Relaxed structures from a DFT study of Ti on Al's site in AlN (P63mc)

They can include metastable forms, forms that only their symmetry keeps from distorting, and reference structures, such as a clean host or a free molecule. Many lattices were held, and may come from another functional.

A supercell with the defect (35 Al, 36 N and 1 Ti atoms, charge -1, net moment 2 μB), relaxed in r2SCAN:
72
Lattice="9.3154 0 0 4.6577 8.0673 0 0 0 9.952" pbc="T T T"
Al 3.123 1.781 0.017
Al 6.19 1.781 0.017
Al 4.656 4.482 0.004
Al 7.763 4.505 0.017
Al 10.865 4.505 0.017
Al 6.229 7.162 0.017
Al 12.399 7.162 0.017
N 3.108 1.793 1.918
N 6.204 1.793 1.918
N 4.656 4.483 1.903
N 7.76 4.487 1.918
N 10.868 4.487 1.918
N 6.212 7.168 1.918
N 9.314 7.172 1.9
N 12.417 7.168 1.918
N 9.314 1.793 2.006
Al 1.533 0.908 2.493
Al 4.656 0.894 2.495
Al 7.78 0.908 2.493
Al 3.102 3.585 2.492
Al 6.211 3.585 2.492
Al 9.314 3.565 2.493
Al 4.656 6.277 2.492
Al 7.765 6.277 2.495
Al 10.864 6.277 2.495
N 1.559 0.893 4.413
N 4.656 0.892 4.39
N 7.754 0.893 4.413
N 3.108 3.589 4.388
N 6.204 3.589 4.388
N 9.314 3.595 4.413
N 4.656 6.27 4.388
N 7.766 6.278 4.389
N 10.862 6.278 4.389
Al 3.108 1.795 4.976
Al 6.205 1.795 4.976
Al 9.314 1.794 4.99
Al 4.656 4.483 4.988
Al 7.758 4.486 4.976
Al 10.87 4.486 4.976
Al 6.21 7.167 4.976
Al 9.314 7.172 4.989
Al 12.418 7.167 4.976
N 3.118 1.803 6.86
N 6.195 1.803 6.86
N 9.314 1.794 6.931
N 4.656 4.483 6.888
N 7.746 4.49 6.861
N 10.882 4.49 6.861
N 6.207 7.155 6.861
N 9.314 7.172 6.888
N 12.42 7.155 6.86
Al 1.585 0.877 7.463
Al 4.656 0.903 7.48
Al 7.727 0.877 7.463
Al 3.1 3.584 7.474
Al 6.213 3.584 7.474
Al 9.314 3.626 7.463
Al 4.656 6.28 7.474
Al 7.756 6.272 7.481
Al 10.872 6.272 7.481
N 1.731 0.793 9.309
N 7.582 0.793 9.309
N 9.314 3.794 9.309
N 4.656 0.902 9.371
N 3.101 3.585 9.376
N 6.211 3.585 9.376
N 4.656 6.278 9.376
N 7.757 6.273 9.371
N 10.871 6.273 9.371
Ti 9.314 1.794 9.733
Al 9.314 7.172 9.946

A supercell with the defect (95 Al, 96 N and 1 Ti atoms, charge -1, net moment 2 μB), relaxed in r2SCAN:
192
Lattice="12.4205 0 0 6.2102 10.7565 0 0 0 14.928" pbc="T T T"
Al 3.14 1.78 0.018
Al 6.21 1.796 0.017
Al 9.281 1.78 0.018
Al 4.657 4.481 0.011
Al 7.764 4.481 0.011
Al 10.862 4.519 0.018
Al 13.979 4.518 0.018
Al 6.21 7.172 0.011
Al 9.313 7.17 0.017
Al 12.42 7.169 0.005
Al 15.528 7.169 0.017
Al 7.792 9.836 0.017
Al 17.05 9.836 0.018
Al 10.867 9.861 0.005
Al 13.974 9.861 0.005
N 3.116 1.793 1.917
N 6.21 1.794 1.918
N 9.304 1.793 1.917
N 4.658 4.482 1.912
N 7.762 4.482 1.912
N 10.861 4.49 1.917
N 13.979 4.49 1.917
N 6.21 7.17 1.912
N 9.313 7.17 1.918
N 12.42 7.171 1.91
N 15.527 7.17 1.918
N 7.767 9.849 1.917
N 17.073 9.849 1.917
N 10.868 9.86 1.91
N 13.972 9.859 1.91
N 12.42 1.792 1.999
Al 1.539 0.904 2.483
Al 4.657 0.896 2.502
Al 7.763 0.896 2.502
Al 10.882 0.904 2.483
Al 3.101 3.583 2.499
Al 6.21 3.586 2.499
Al 9.32 3.583 2.498
Al 12.421 3.57 2.482
Al 4.658 6.274 2.499
Al 7.762 6.274 2.499
Al 10.869 6.275 2.502
Al 13.972 6.275 2.502
Al 6.21 8.969 2.498
Al 9.316 8.964 2.501
Al 12.42 8.964 2.493
Al 15.525 8.964 2.502
N 1.566 0.889 4.402
N 4.661 0.895 4.402
N 7.76 0.895 4.402
N 10.855 0.889 4.402
N 3.107 3.587 4.402
N 6.211 3.587 4.398
N 9.315 3.586 4.401
N 12.421 3.601 4.402
N 4.659 6.275 4.398
N 7.763 6.275 4.398
N 10.868 6.279 4.402
N 13.974 6.279 4.402
N 6.211 8.963 4.401
N 9.319 8.962 4.401
N 12.421 8.964 4.395
N 15.523 8.962 4.401
Al 12.42 1.793 4.949
Al 3.104 1.79 4.984
Al 6.21 1.793 4.985
Al 9.317 1.79 4.984
Al 4.657 4.482 4.984
Al 7.763 4.482 4.984
Al 10.871 4.482 4.984
Al 13.97 4.482 4.984
Al 6.21 7.172 4.984
Al 9.315 7.171 4.985
Al 12.42 7.172 4.984
Al 15.526 7.171 4.985
Al 7.765 9.863 4.984
Al 10.869 9.859 4.984
Al 13.972 9.859 4.985
Al 17.076 9.863 4.984
N 3.106 1.792 6.886
N 6.21 1.794 6.883
N 9.314 1.792 6.886
N 12.42 1.792 6.868
N 4.659 4.483 6.882
N 7.76 4.483 6.882
N 10.867 4.482 6.885
N 13.973 4.482 6.886
N 6.21 7.168 6.882
N 9.314 7.17 6.883
N 12.42 7.173 6.882
N 15.526 7.17 6.883
N 7.763 9.859 6.885
N 10.869 9.859 6.882
N 13.971 9.859 6.882
N 17.077 9.859 6.885
Al 1.546 0.9 7.469
Al 4.658 0.896 7.47
Al 7.762 0.896 7.47
Al 10.874 0.9 7.469
Al 3.106 3.586 7.467
Al 6.21 3.586 7.473
Al 9.314 3.586 7.467
Al 12.42 3.578 7.469
Al 4.658 6.274 7.473
Al 7.762 6.274 7.473
Al 10.868 6.275 7.47
Al 13.973 6.275 7.47
Al 6.21 8.962 7.467
Al 9.316 8.964 7.47
Al 12.42 8.964 7.475
Al 15.525 8.964 7.47
N 1.548 0.9 9.374
N 4.66 0.895 9.365
N 7.761 0.895 9.365
N 10.874 0.9 9.374
N 3.11 3.588 9.36
N 6.211 3.587 9.37
N 9.312 3.588 9.36
N 12.421 3.58 9.374
N 4.659 6.275 9.37
N 7.763 6.275 9.37
N 10.869 6.278 9.365
N 13.973 6.278 9.365
N 6.211 8.959 9.36
N 9.319 8.963 9.365
N 12.421 8.964 9.373
N 15.523 8.963 9.365
Al 3.108 1.796 9.952
Al 6.21 1.792 9.96
Al 9.312 1.796 9.952
Al 12.42 1.793 9.997
Al 4.657 4.482 9.964
Al 7.763 4.482 9.964
Al 10.863 4.483 9.952
Al 13.977 4.483 9.952
Al 6.21 7.172 9.964
Al 9.316 7.171 9.96
Al 12.42 7.17 9.963
Al 15.525 7.171 9.96
Al 7.762 9.856 9.952
Al 10.867 9.861 9.963
Al 13.974 9.861 9.963
Al 17.079 9.856 9.952
N 3.12 1.8 11.836
N 9.299 1.8 11.836
N 10.853 4.491 11.836
N 13.987 4.491 11.836
N 7.763 9.842 11.836
N 17.077 9.842 11.836
N 6.21 1.795 11.853
N 12.42 1.792 11.922
N 4.658 4.482 11.861
N 7.761 4.482 11.861
N 6.21 7.17 11.861
N 9.313 7.169 11.853
N 12.42 7.17 11.86
N 15.527 7.169 11.853
N 10.867 9.86 11.861
N 13.973 9.86 11.861
Al 1.591 0.874 12.452
Al 4.66 0.9 12.454
Al 7.76 0.9 12.454
Al 10.83 0.874 12.451
Al 3.1 3.582 12.451
Al 6.21 3.585 12.451
Al 9.321 3.582 12.451
Al 12.42 3.63 12.452
Al 4.657 6.275 12.451
Al 7.764 6.275 12.451
Al 10.864 6.275 12.454
Al 13.977 6.275 12.454
Al 6.21 8.97 12.451
Al 9.313 8.96 12.454
Al 12.42 8.964 12.455
Al 15.527 8.96 12.454
N 1.749 0.783 14.295
N 10.673 0.784 14.294
N 4.692 0.897 14.348
N 7.729 0.897 14.348
N 12.421 3.813 14.295
N 10.851 6.304 14.348
N 13.991 6.304 14.348
N 9.332 8.934 14.348
N 15.509 8.935 14.348
N 3.106 3.586 14.352
N 6.211 3.589 14.351
N 9.316 3.586 14.352
N 4.661 6.274 14.351
N 7.761 6.274 14.351
N 6.211 8.964 14.352
N 12.421 8.964 14.35
Ti 12.421 1.793 14.706

A supercell with the defect (35 Al, 36 N and 1 Ti atoms, charge -1, net moment 2 μB), relaxed in HSE06 with r2SCAN's correction to the forces for the k-mesh:
72
Lattice="9.3133 0 0 4.6567 8.0656 0 0 0 9.9491" pbc="T T T"
Al 3.122 1.778 0.016
Al 6.192 1.778 0.016
Al 4.657 4.481 0.006
Al 7.765 4.504 0.016
Al 10.862 4.503 0.016
Al 6.23 7.162 0.016
Al 12.397 7.162 0.016
N 3.106 1.789 1.918
N 6.202 1.789 1.918
N 4.654 4.478 1.904
N 7.757 4.482 1.918
N 10.864 4.482 1.918
N 6.209 7.164 1.918
N 9.311 7.167 1.901
N 12.413 7.164 1.918
N 9.311 1.79 2.037
Al 1.536 0.905 2.5
Al 4.656 0.893 2.495
Al 7.777 0.905 2.5
Al 3.102 3.583 2.491
Al 6.211 3.583 2.492
Al 9.313 3.566 2.501
Al 4.656 6.275 2.491
Al 7.764 6.275 2.495
Al 10.862 6.275 2.495
N 1.565 0.892 4.418
N 4.659 0.893 4.39
N 7.753 0.893 4.418
N 3.111 3.589 4.388
N 6.207 3.589 4.388
N 9.316 3.599 4.419
N 4.659 6.27 4.388
N 7.768 6.278 4.39
N 10.863 6.278 4.39
Al 3.11 1.794 4.978
Al 6.204 1.794 4.978
Al 9.313 1.792 4.984
Al 4.657 4.481 4.987
Al 7.757 4.485 4.978
Al 10.87 4.485 4.978
Al 6.21 7.164 4.978
Al 9.313 7.17 4.989
Al 12.417 7.164 4.978
N 3.116 1.8 6.861
N 6.192 1.8 6.862
N 9.311 1.79 6.926
N 4.654 4.478 6.887
N 7.742 4.486 6.861
N 10.879 4.486 6.862
N 6.204 7.149 6.861
N 12.417 7.149 6.862
N 9.311 7.167 6.888
Al 1.585 0.877 7.46
Al 4.656 0.902 7.481
Al 7.728 0.877 7.461
Al 3.101 3.582 7.474
Al 6.212 3.583 7.474
Al 9.313 3.623 7.46
Al 4.656 6.277 7.474
Al 7.756 6.27 7.481
Al 10.871 6.27 7.481
N 1.731 0.796 9.305
N 7.588 0.797 9.305
N 9.315 3.791 9.304
N 4.659 0.903 9.371
N 3.104 3.585 9.376
N 6.214 3.586 9.375
N 4.659 6.278 9.376
N 7.76 6.274 9.371
N 10.872 6.273 9.371
Ti 9.314 1.793 9.774
Al 9.314 7.17 9.944

A supercell with the defect (35 Al, 36 N and 1 Ti atoms, charge -1, net moment 2 μB), relaxed in PBEsol with r2SCAN's correction to the forces for the k-mesh:
72
Lattice="9.3391 0 0 4.6695 8.0879 0 0 0 9.9644" pbc="T T T"
Al 3.129 1.789 0.026
Al 6.21 1.789 0.026
Al 4.67 4.494 0.007
Al 7.783 4.512 0.027
Al 10.896 4.511 0.026
Al 6.243 7.181 0.026
Al 12.436 7.18 0.026
N 3.115 1.795 1.928
N 6.218 1.794 1.928
N 4.667 4.491 1.91
N 7.777 4.496 1.928
N 10.895 4.496 1.928
N 6.226 7.182 1.927
N 9.336 7.187 1.907
N 12.447 7.182 1.928
N 9.336 1.795 1.957
Al 1.533 0.912 2.488
Al 4.669 0.894 2.502
Al 7.805 0.911 2.488
Al 3.111 3.594 2.5
Al 6.227 3.594 2.5
Al 9.339 3.568 2.487
Al 4.669 6.292 2.5
Al 7.786 6.293 2.502
Al 10.891 6.293 2.502
N 1.562 0.899 4.416
N 4.672 0.894 4.401
N 7.782 0.899 4.415
N 3.121 3.6 4.399
N 6.223 3.6 4.399
N 9.342 3.601 4.415
N 4.672 6.287 4.399
N 7.79 6.296 4.401
N 10.892 6.296 4.401
Al 3.116 1.799 4.982
Al 6.223 1.799 4.982
Al 9.339 1.798 5.001
Al 4.67 4.494 5
Al 7.78 4.496 4.982
Al 10.899 4.495 4.982
Al 6.227 7.186 4.982
Al 9.339 7.189 5.001
Al 12.451 7.186 4.982
N 3.124 1.803 6.873
N 6.21 1.804 6.872
N 9.336 1.794 6.946
N 4.667 4.491 6.903
N 7.766 4.498 6.873
N 10.907 4.497 6.873
N 6.223 7.171 6.873
N 9.336 7.186 6.904
N 12.449 7.171 6.873
Al 1.59 0.879 7.473
Al 4.669 0.905 7.492
Al 7.748 0.879 7.472
Al 3.107 3.591 7.487
Al 6.232 3.591 7.487
Al 9.339 3.633 7.473
Al 4.669 6.297 7.487
Al 7.777 6.287 7.493
Al 10.901 6.286 7.492
N 1.718 0.81 9.334
N 7.626 0.809 9.334
N 9.342 3.781 9.335
N 4.672 0.908 9.387
N 3.114 3.596 9.392
N 6.232 3.596 9.392
N 4.673 6.296 9.392
N 7.78 6.29 9.388
N 10.904 6.289 9.387
Ti 9.338 1.797 9.705
Al 9.339 7.19 9.962
